Calculated properties

CsTlZnB2O5 in P-1 by DFT-HSE06 => calculated minimum direct energy gap 4.77 eV
TlLa2BiO7 in P4122 by DFT-HSE06 => calculated minimum direct energy gap 1.38 eV, calculated band-gap energy (incl. SOC) 1.40 eV
Ca3TeO6 in P-31c by DFT-HSE06 => calculated minimum direct energy gap 5.09 eV, calculated band-gap energy (incl. SOC) 5.05 eV
KHfAsSe in R3m by DFT-HSE06 => calculated minimum direct energy gap 2.00 eV, calculated band-gap energy (incl. SOC) 0.96 eV
Sr4YCuFe3O11 in I4mm by DFT-HSE06 => calculated minimum direct energy gap 2.62 eV
Zn4Te3Se in P-43m by DFT-HSE06 => calculated minimum direct energy gap 2.09 eV, calculated band-gap energy (incl. SOC) 1.81 eV
Cd(NH3)F2·H2O in Cm by DFT-HSE06 => calculated minimum direct energy gap 6.01 eV
Ga2Al4O9 in C2/m by DFT-HSE06 => calculated minimum direct energy gap 5.55 eV
Tb2Hf2O7 (terbium hafnium oxide) in Ama2 by DFT-HSE06 (remark: 4f levels left out) => calculated minimum direct energy gap 5.57 eV
MgAl2Si10O24 in P1 by DFT-HSE06 => calculated minimum direct energy gap 6.28 eV
Li2LaSiN3 in C2/m by DFT-HSE06 => calculated minimum direct energy gap 2.38 eV, calculated band-gap energy (incl. SOC) 2.38 eV
LaBi2SbS6 in P21/m by r²SCAN+rVV10 => calculated minimum direct energy gap 1.43 eV
lead titanate in R-3 by DFT-HSE06 => calculated minimum direct energy gap 3.78 eV, calculated band-gap energy (incl. SOC) 3.06 eV
BaCd2O3 (barium cadmium oxide) in Immm by DFT-HSE06 => calculated minimum direct energy gap 2.26 eV, calculated band-gap energy (incl. SOC) 1.56 eV
Ba2SbBr in R-3m by DFT-HSE06 => calculated minimum direct energy gap 1.65 eV
Sr7Ge2Te3 in C2/m by DFT-HSE06 => calculated minimum direct energy gap 0.54 eV, calculated band-gap energy (incl. SOC) 0.46 eV
InAlI4 in P21/m by DFT-HSE06 => calculated minimum direct energy gap 3.45 eV, calculated band-gap energy (incl. SOC) 3.33 eV
CaPd3O7 (calcium palladium oxide) in R-3 by DFT-HSE06 => calculated minimum direct energy gap 2.71 eV
K2AgNbS4 in Fddd by DFT-HSE06 => calculated minimum direct energy gap 3.07 eV
Ba4Y3F17 (barium yttrium fluoride) in R-3 by DFT-HSE06 => calculated minimum direct energy gap 8.59 eV, calculated band-gap energy (incl. SOC) 8.58 eV
B1 lutetium nitride by DFT-HSE06 => calculated minimum direct energy gap 1.54 eV, calculated band-gap energy (incl. SOC) 0.76 eV [experiment: smallest direct gap 1.55 eV (optical absorption edge), band gap 1.6 eV (rock-salt)]
Bi2Ge3O9 in P6_3/m by r²SCANh => calculated minimum direct energy gap 4.56 eV, calculated band-gap energy (incl. SOC) 4.40 eV, ρ_calc 6.19 g/cm³, energy above the convex hull of competing phases 20 meV atom⁻¹
BaLaMgWO5N in P1 by DFT-r2SCAN => calculated minimum direct energy gap 3.29 eV
CaGd2BeAl2Si2O12 in I4_1/acd by DFT-HSE06 => calculated minimum direct energy gap 5.37 eV, ρ_calc 5.27 g/cm³, energy above the convex hull of competing phases 108 meV atom⁻¹
CoGe2O6 in P4_2/mnm by DFT-HSE06 => calculated minimum direct energy gap 1.93 eV
CsSbSe2 in C2/m, no spin by DFT-r2SCAN => calculated minimum direct energy gap 2.10 eV
CsTaN2 (cesium tantalum nitride) in I-42d by HSEsol => calculated minimum direct energy gap 3.32 eV, calculated band-gap energy (incl. SOC) 3.17 eV, ρ_calc 6.90 g/cm³, energy above the convex hull of competing phases -184 meV atom⁻¹ [experiment: CsTaN2 (Fd-3m): band gap 2.2 eV (powder, diffuse reflectance)]
cesium oxalate in Pbam by DFT-HSE06 => calculated minimum direct energy gap 4.96 eV, calculated band-gap energy (incl. SOC) 4.89 eV
sulvanite-type copper tantalum telluride by DFT-HSE06 => calculated minimum direct energy gap 2.25 eV, calculated band-gap energy (incl. SOC) 1.60 eV
SrO2 in I4/mmm by DFT-HSE06 => calculated minimum direct energy gap 4.68 eV, calculated band-gap energy (incl. SOC) 4.66 eV
Sr4LaAsSe4 in P4_2/m by DFT-HSE06 => calculated minimum direct energy gap 1.29 eV, calculated band-gap energy (incl. SOC) 1.26 eV
cubic cadmium telluride by r²SCANh => calculated minimum direct energy gap 1.65 eV, ρ_calc 5.66 g/cm³, energy above the convex hull of competing phases -357 meV atom⁻¹ [experiment: band gap 1.5 eV (sphalerite, at Γ), density 5.8569 g/cm³ (sphalerite, 298 K, X-ray density)]